First-principles data

| crystal | symmetry | functional | result | experiment |
|---|---|---|---|---|
| Y6AgIn intermetallic | I4/mmm, No. 139 | r2SCAN | normalized volume derivative of the magnetic moment, (V/M)(dM/dV) 0.05; K 50.8 GPa | - |
| PbAs2O6 | P-31m, No. 162 | r2SCAN | EFG tensor eigenvalue Vzz for Pb -16.1 ×10²¹ V/m²; EFG asymmetry parameter η at the Pb site 0.00; EFG tensor eigenvalue Vzz for As 1.28 ×10²¹ V/m²; EFG asymmetry parameter η at the As site 0.00; absolute value of eQV_zz/h at the arsenic nucleus 9.66 MHz; highest As NQR frequency 4.83 MHz | - |
| magnesium nickel phosphide (Mg2Ni12P7) | P-6, No. 174 | r2SCAN | imaginary part of the interband dielectric function at 3 eV 10; imaginary part of the interband dielectric function at 5 eV 7.0 | - |
| BeGeN2 | Pna21 | GW (G₀W₀@r²SCAN) | calculated direct gap Eg^dir 5.53 eV; renormalisation factor Z at the valence-band maximum 0.80; Z_CBM 0.82; calculated band gap with SOC 5.53 eV; calculated direct band gap with SOC 5.53 eV | BeGeN2 (Pmc21): band gap 4.9 eV (powder, diffuse reflectance) |
| Ba8In3Ga2 | Cmmm | r2SCAN | local magnetic moment on Ga 0.30 Bohr magnetons | - |
| CoPd4Pt5 intermetallic | P4/mmm, No. 123 | r2SCAN | local magnetic moment on Co 2.28 Bohr magnetons | - |
| ZnNpF6 | Fm-3m | r2SCAN | calculated band gap Eg 2.05 eV | - |
| Fe5IrPt2 intermetallic | I4/mmm, No. 139 | r2SCAN | CIELAB lightness L* 79; a* value -1; b* value 3; C* value in CIELAB color space 3 | - |